Computed values

| formula | symmetry | case | observed | functional | result |
|---|---|---|---|---|---|
| (10-11) V<sub>2</sub>IrC surface | P6<sub>3</sub>/mmc | - | - | r²SCAN | surface energy 2.75 J/m² |
| Ti<sub>2</sub>GaN MAX phase | - | - | density = 5.75 g/cm³ (hexagonal, from lattice parameters) | GGA-PBEsol | density 5.88 g/cm³; energy above competing phases -55 meV/atom; states at Fermi level 0.41 per eV per atom |
| realgar (As<sub>4</sub>S<sub>4</sub>) | - | interstitial Ga | - | r²SCAN+rVV10, against HSE06's band edges | defect's donor level, below the conduction-band bottom 1.07 eV; defect's acceptor level, above the valence-band top 1.18 eV; defect's deepest level, from the nearer band edge 1.07 eV |
| (100) Ga<sub>2</sub>Si<sub>2</sub>O<sub>7</sub> surface | P2<sub>1</sub>/c | - | - | HSE06, as a correction to r²SCAN+rVV10 | ionisation energy by HSE06 9.95 eV; electron affinity by HSE06 4.10 eV |
| Au3Al(NO2)4(NO3)16 | P-1 | (001) surface | - | r²SCAN+rVV10 | surface energy 0.24 J/m² |
| Y<sub>6</sub>Ir<sub>5</sub> | Immm | - | - | r²SCAN | energy of formation -0.68 eV per atom |
| MnTe | F-43m | - | MnTe (P63/mmc): formation enthalpy = -26.6 kcal/mol (298 K, calorimetry) | r²SCAN+rVV10 | energy of formation -0.54 eV per atom |
| Sc<sub>10</sub>Ge<sub>3</sub>Sb<sub>3</sub> | Amm2 | - | - | r²SCAN+rVV10 | bulk modulus 87 GPa |
| (10-14) Hf<sub>2</sub>ZnAl<sub>3</sub> surface | R-3m | - | - | r²SCAN | surface energy 2.01 J/m² |
| TaON | P2<sub>1</sub>/c | NSP calculation | TaON (C2/m): volume = 13.51 Å³/atom (diffraction) | r²SCAN | volume 13.0 Å³ per atom |
| Ni4PdPt3 | P4/mmm | - | - | r²SCAN | net moment 0.63 μB per atom |
| (13-3) MgZn<sub>2</sub>S<sub>3</sub> surface | Cc | - | - | r²SCAN+rVV10 | surface energy 0.71 J/m² |
| Zr<sub>15</sub>WO<sub>32</sub> | I-42m | - | - | r²SCAN | Debye mean of the sound speeds 3.56 km/s; highest sound speed in any direction 8.63 km/s; lowest sound speed in any direction 2.24 km/s; acoustic impedance of a polycrystal 42.4 MRayl; least lattice thermal conductivity at 300 K by Cahill's model 1.22 W/(m K) |
| YTaGe | P4/nmm | - | - | r²SCAN+rVV10 | shear modulus 63 GPa; Young's modulus 160 GPa |
| BaRhSb<sub>2</sub> | Cmcm | - | - | r²SCAN+rVV10 | volume 27.0 Å³ per atom |
| Ta<sub>3</sub>Zn<sub>3</sub>C | Fd-3m | - | - | r²SCAN | bulk modulus 191 GPa |